mBJ predicts that YHOSe (P21/m) has a theoretical smallest direct gap of 3.689 eV.

HISS predicts that Sc6WO12 (R-3, rhombohedral) has a theoretical band gap of 5.6 eV.

vdW-DF-cx predicts that AlB2-type ZrB2 has a volume of 10 Å³ per atom. Experimentally, it has a volume of 10.18 Å³/atom (diffraction).

rev-vdW-DF2 gives Si2Cl (R-3m) a lowest optical phonon at the zone centre (negative if imaginary) of 69.85 cm⁻¹, a mean lattice thermal conductivity at 300 K of 9.428 W/(m K), a lattice thermal conductivity across the c axis at 300 K of 13.67 W/(m K) and a mean lattice thermal conductivity at 300 K with a single isotope of each element of 9.714 W/(m K).

rMS-RPBEl predicts that Pd2B (P6_3/mmc, hexagonal) has a formation energy of -0.2 eV per atom.

PET-OMAD-S (machine-learned potential) gives BAl3AsSb3 (R3m, rhombohedral) a volume of 25 Å³ per atom.

DFT (PBEsol) gives Mg6PbO8 (Fm-3m, cubic) a Poisson's ratio (Hill average) of 0.223, a longitudinal speed of sound in a polycrystal of 6.902 km/s, a transverse speed of sound in a polycrystal of 4.121 km/s and an elastic Debye temperature of 616.1 K.

HSE06 hybrid DFT gives ScZrW4 (F-43m) (-1.5% biaxial strain in the (111) plane) a volume of 18 Å³ per atom.

r2SCAN meta-GGA predicts that Zn2Cu (P4/nmm, tetragonal) has a lowest optical phonon at the zone centre (negative if imaginary) of 81.12 cm⁻¹.

HSE12s predicts that CaZnP (C2/m, monoclinic) (+3% uniaxial strain along [010], other dimensions held) (remark: without LO-TO splitting) has a highest zone-center phonon frequency of 282 cm⁻¹.

r2SCAN meta-GGA gives Pd7Co (Fm-3m, cubic) a net magnetic moment of 0.6 μB per atom.

HSE06 hybrid DFT gives Mn2GaC (C2/m) a theoretical band gap of 0.0 eV.

DFT (PBEsol) gives YGeNO2 (Imma, orthorhombic) a formation energy of -1.9 eV per atom.

HSE06 hybrid DFT predicts that Ga2AlNP2 (Imm2, orthorhombic) has a theoretical band gap of 1.2 eV.

DFT (PBEsol) gives theta-Al2Cu a density of states within about 0.2 eV of the Fermi level of 0.343 states/eV per atom, a shear modulus (Hill average) of 43.42 GPa, a Young's modulus (Hill average) of 115.0 GPa, an elastic constant C11 of 182.5 GPa, an elastic constant C12 of 77.29 GPa and an elastic constant C13 of 66.08 GPa. Measurements on Al2Cu (I4/mcm) find a shear modulus of 41.4 GPa (4.2 K, ultrasonic pulse-echo) and a Young's modulus of 109.9 GPa (theta phase, 4.2 K, pulse-echo-overlap ultrasound).

r2SCAN meta-GGA gives B3 MgSe (+2.4% biaxial strain in the (111) plane, other dimensions held) an energy relative to the unstrained cell of 10.53 meV/atom and a mean in-plane stress, positive in tension of 2.549 GPa.

DFT (PBEsol) predicts that Mg2AuAg (Fm-3m, cubic) has a density of states within about 0.2 eV of the Fermi level of 0.273 states/eV per atom, a mean Fermi velocity of 12.58 10⁵ m/s, a Drude plasma energy (mean over directions) of 8.238 eV and a resistivity times mean free path, ρλ (mean over directions) of 9.477 10⁻¹⁶ Ω m².

HSE06 hybrid DFT predicts that Si2GeO6 (Cm, monoclinic) has a theoretical band gap of 6.4 eV.

HSE06 hybrid DFT gives ScLaYAg (P4mm, tetragonal) (remark: doubtful: it includes the strain energy of another functional's geometry) a formation energy of -0.1 eV per atom.

r2SCAN meta-GGA gives ordered ZnPbAs0.5PSb0.5 (C2, monoclinic) a theoretical band gap of 0.0 eV.

r2SCAN+SOC predicts that HfNbTa2Ge2 (Cmcm) has a density of states within about 0.4 eV of the Fermi level of 0.402 states/eV per atom.

PET-OMat-S (machine-learned potential) predicts that AgCuMgSiSe4 (I-4) has a bulk modulus of 55 GPa.

DFT-LDA gives WMoIrRu (Pmmm, orthorhombic) a formation energy of -0.2 eV per atom.

r2SCAN+D4 gives ordered BaTe0.25Se0.75 (R-3m, rhombohedral) a theoretical band gap of 2.0 eV.